Formula	Symmetry	System	Method	Remark	Result	lab value
ZnWO4	P1	-	DFT-HSE06	-	calculated energy band gap 2.95 eV	-
PbSi4C7	Amm2	-	r2SCAN+rVV10	-	E_form 1.15 eV atom⁻¹	-
ScInCr2O8	P-3m1	-	MS-PBEl	-	E_form -1.90 eV atom⁻¹	-
Mg2CdI6	C2/m	under 2 GPa	rMS-RPBEl	doubtful	direction-averaged hole mass m_h (harmonic mean) 0.890 m0	-
K3RbMgP2	R3m	constrained to the K3RbCdP2 lattice	DFT-r2SCAN	-	electron effective mass m* 0.26 m0	-
Y2PdCu3Ga4	P-4m2	-	DFT-PBEsol	-	E_form -0.56 eV atom⁻¹	-
V7Ru	I4/mmm	-	LDA (VWN)	-	electronic DOS in a window of about ±0.2 eV centered on the Fermi energy 1.103 states/eV per atom	-
Ti4CrNi3	P4/mmm	-	DFT-r2SCAN	-	electronic DOS in a window of about ±0.2 eV centered on the Fermi energy 1.135 states/eV per atom	-
V3MnGa2C2	P-6m2	-	PET-OMat-S (machine-learned potential)	-	mean atomic volume 11.8 Å3/atom	-
PbTiAs2O8	P-3	constrained to the BaTiAs2O8 lattice	DFT-r2SCAN	-	median energy of optical transitions 6.721 eV	-
W3Mo2Ru5	P4/mmm	-	MACE-MPA-0 (machine-learned potential)	-	bulk modulus 277 GPa	-
Sc2Ga4AlInO12	C2	-	PET-OMat-S (machine-learned potential)	-	mean atomic volume 11.8 Å3/atom	-
Zr2AlO	P63/mmc	-	DFT-HSE06	-	mean atomic volume 15.8 Å3/atom	-
InAlS2Se	Cmc21	+3% biaxial strain in the (010) plane	HSE06+D3	-	calculated minimum direct band gap 2.436 eV; energy relative to the unstrained structure 15.83 meV/atom; average in-plane stress (σ_xx + σ_yy)/2 (tensile > 0) 3.502 GPa	-
TiFePt2	I4/mmm	-	DFT-PBEsol	-	E_form -0.71 eV atom⁻¹	-
arsenopyrite-type RhSb2	-	-2.4% uniaxial deformation along [100]	PET-MAD-S 1.6 (machine-learned potential)	-	mean atomic volume 22.0 Å3/atom	unstrained RhSb2 (P21/c): volume 21.58 Å³/atom (diffraction)
RbKNaBi	P63mc	-	HSEsol	-	strong-absorption onset (α = 10 μm⁻¹) 1.753 eV; R(589 nm) 38.33 %; refractive index n (λ = 589 nm) 3.293; extinction coefficient k at 589 nm 1.711; refractive index n (λ = 193 nm) 0.789; extinction coefficient k at 193 nm 0.802	-
hexagonal Gd2O3	P-3m1	(10-10)-plane biaxial strain: +1%	DFT-r2SCAN	-	mean atomic volume 14.3 Å3/atom	unstrained Gd2O3 (Ia-3): volume 15.70 Å³/atom (diffraction)
OsIn3	P42/mnm	-	DFT-HSE06	-	calculated minimum direct band gap 1.224 eV; direction-averaged hole mass m_h (harmonic mean) 0.543 m0; modulus of rigidity (Hill average) 63.60 GPa; aggregate Young's modulus Y (VRH) 159.3 GPa; C11 190.3 GPa; C12 71.95 GPa	-
FeRh4AuGa2	P4/mmm	(001) plane strained biaxially by +3%, remaining dimensions unchanged	DFT-r2SCAN	-	total magnetic moment per atom 0.63 Bohr magnetons per atom	-
PbCdSe2	I-42d	-	DFT-HSE06	-	calculated minimum direct band gap 2.200 eV	-
InBiS2	R-3m	-	DFT-r2SCAN	-	E_form -0.53 eV atom⁻¹	-
Sn5Ge10Pb	P3m1	-	PET-OMat-S (machine-learned potential)	-	mean atomic volume 29.0 Å3/atom	-
ZnCdGe2P2As2	C2	applied [010]–[100] shear of +3%	DFT-r2SCAN	-	direction-averaged hole mass m_h (harmonic mean) 0.152 m0; energy relative to the unstrained structure 3.464 meV/atom; stress in shear 1.639 GPa	-